DFT results

## monoclinic CaCd2C3N6 [C2/m]
PBE0@PBE results
calculated VBM–CBM gap: 4.6 eV

## orthorhombic ScTiB4 [Immm]
revPBE results
remark: doubtful: it includes the strain energy of another functional's geometry
energy of mixing ΔE_mix (reference states: TiB2 and ScB2, both in space group P6/mmm): 14.46 meV per atom

## hexagonal SbNbS4 [P-6m2]
rev-vdW-DF2 results
average DOS within approximately ±0.4 eV of the Fermi level: 0.549 states/eV per atom

## rhombohedral ordered Ge1.5Si1.5N4 [R3], neutral vacant silicon site (VSi), 28 atoms per supercell
PBE results
total magnetization of the cell: 4 μB

## rhombohedral magnesium germanium nitride [R3m], (11-20) face, d_slab = 9.6 Å
PBE results
conduction band minimum below the vacuum level: 4.1 eV

## rhombohedral yttrium oxide [R-3c], (0001) face, d_slab = 7.5 Å
WC results
conduction band minimum below the vacuum level: 0.8 eV
measured: Y2O3 (Ia-3): electron affinity 1.84 eV

## C54 TiSi2 [Fddd]
PBEsol results
mean atomic volume: 14 Å^3/atom
measured: volume 14.14 Å³/atom (diffraction)

## HfIr3, thin film exposing the (111) face, thickness ≈ 9 Å, V substituted for the outermost Hf
revPBE results
average DOS within approximately ±0.2 eV of the Fermi level: 1.128 states/eV per atom

## Cu3Zn [R-3m], (11-20) surface, 3.8 Å film
PBE results
remark: doubtful: it includes the strain energy of another functional's geometry
surface energy per unit area: 1.3 J/m2

## GeSi3O8 [P-4], B substituting for Si (site 2 of 2), 1 in 6
r2SCAN results
remark: doubtful: it includes the strain energy of another functional's geometry
substitution energy: 4.8 eV

## YSc2AlN4 [P2/m]
PBE results
density: 4.632 g cm⁻³
⟨d_NN⟩: 2.229 angstrom
cell length a: 5.562 angstrom
lattice parameter b: 3.207 angstrom
cell parameter along the c axis: 5.601 angstrom
conventional unit cell angle β: 110.0 degrees

## tetragonal zirconia [P42/nmc], (100) face, d_slab = 7.2 Å
PBE results
ionisation energy: 6.1 eV

## monoclinic AlNbO4 [C2/m]
MACE-MPA-0 (machine-learned potential) results
mean atomic volume: 12 Å^3/atom

## rhombohedral Li15ZnSi8 [R3m]
r2SCAN results
average DOS within approximately ±0.4 eV of the Fermi level: 0.189 states/eV per atom

## bcc Fe [Im-3m], (001) surface, 4.2 Å film
PBEsol results
WF: 3.8 eV
measured: work function 4.67 eV ((001) face)

## trigonal ordered Sn0.25Ge0.625Si0.125 [P3m1], neutral germanium-on-silicon antisite defect (GeSi), 32 atoms per supercell, pure elements as reference
PBEsol results
E_f: -0.1 eV

## trigonal Mg3MnZn2O6 [P3m1], neutral magnesium-on-zinc antisite defect (MgZn) (site 2 of 2), 36 atoms per supercell
HSE03 results
remark: not the ground state
total magnetization of the cell: 15 μB
maximum spin magnetic moment on a single atom: 4.012 μB

## β-tin-type InSb [I-4m2], (100) surface, 14.5 Å film
r2SCAN+SOC results
remark: doubtful: it includes the strain energy of another functional's geometry
surface energy per unit area: 0.4 J/m2

## rhombohedral ordered Ga0.4Al0.6As0.8Sb0.2 [R3m]
r2SCAN results
hole effective mass (harmonic mean over directions): 0.181 m₀

## hexagonal boron nitride [P-6m2], freestanding sheet, 1 ML
PBE0@PBE results
ionisation energy: 7.0 eV

## hexagonal hafnium nitride [P63mc]
PBE results
calculated VBM–CBM gap: 0.0 eV
measured: HfN (Fm-3m): band gap 0 eV (a metal, no gap)

## monoclinic NbMoPt4Si6 [Pm], zinc on the platinum site (ZnPt) (site 3 of 4), 1 out of 8
PBEsol results
substitution energy: 1.7 eV

## monoclinic ordered Ga0.25Al0.75N [Pm], oxygen on the nitrogen site (ON) (site 2 of 4), 1 out of 16
r2SCAN results
total magnetization of the cell: 1 μB
maximum spin magnetic moment on a single atom: 0.128 μB

## In2GaSb3 [P3m1], (11-20) surface, 9.0 Å film
PBEsol results
ionisation energy: 4.6 eV